Computed values

Compound, Symmetry, System, observed, Functional, Remark, Result
tetragonal LaCoNiAs2, No. 119, uniaxially strained by -1% along [001], -, r²SCAN, doubtful: it relaxed to a cell whose proportions differ from the given one's by over 8%; without LO-TO splitting, highest-frequency Γ mode without LO–TO splitting 250 1/cm
monoclinic Y3Zn2Ga, No. 12, -, -, HSE06, -, N(E) within ~0.4 eV of EF 0.560 states/eV per atom
trigonal InGeSb, No. 156, -, -, PBEsol+D3(BJ), -, cell volume per atom 23.8 Å³ per atom
orthorhombic Sn4SiGe3, No. 25, shear strain of +2.25% between the [001] and [100] directions, -, r²SCAN, -, minimum optical phonon frequency ω_min at the Γ point (imaginary modes negative) 34.89 1/cm
tetragonal Ni2CuSi, No. 139, -, -, PBEsol, -, Debye temperature from elastic constants 439.9 K
rhombohedral MgCdSSe, No. 160, -, -, r²SCAN, -, a 4.165 angstrom; lattice parameter c 20.52 angstrom; ρ_calc 4.005 g/cm³; average nearest-neighbor distance ⟨dNN⟩ 2.529 angstrom; shortest S–X distance (X in the first shell) 2.499 angstrom; d_max from S to its first coordination shell 2.549 angstrom
monoclinic Ba2SeS2, No. 12, -, -, M06-2X, -, calculated electronic band gap 4.48 eV
hexagonal MoTe2 (molybdenum ditelluride), No. 187, biaxially strained by +1% in the (0001) plane, unstrained MoTe2 (P63/mmc): smallest direct gap = 1.06 eV (spectroscopic ellipsometry), WC, -, calculated Eg (direct) 0.988 eV
rhombohedral ZnSiO3 (zinc metasilicate), No. 161, -, -, GW (G0W0@r2SCAN), -, calculated electronic band gap 6.40 eV
In5GaP4As2, P1, -, -, OFR2, doubtful: it includes the strain energy of another functional's geometry, ΔHf -0.32 eV/atom
orthorhombic La2PdZn, No. 38, -, -, PET-OMAD-S (machine-learned potential), doubtful: it relaxed to a cell whose proportions differ from the given one's by over 8%, minimum optical phonon frequency ω_min at the Γ point (imaginary modes negative) 71.25 1/cm
rhombohedral Ca2CuZn, No. 160, -, -, rVV10, -, ρ_calc 3.139 g/cm³; average nearest-neighbor distance ⟨dNN⟩ 2.791 angstrom; a 4.293 angstrom; lattice parameter c 20.80 angstrom; mean bond length between the Ca site and its 6 nearest neighbours 3.108 angstrom
orthorhombic Ti4N4At3Br, No. 42, -, -, rVV10, -, ΔHf -1.28 eV/atom
Heusler YAg2In, -, -, volume = 20.66 Å³/atom (diffraction), TM, -, cell volume per atom 20.5 Å³ per atom
Cs2PoBr6, Fm-3m, -, -, r2SCAN+rVV10, -, calculated electronic band gap 2.85 eV
tetragonal SnSSe, No. 109, -, -, PBEsol, without LO-TO splitting, highest-frequency Γ mode without LO–TO splitting 298 1/cm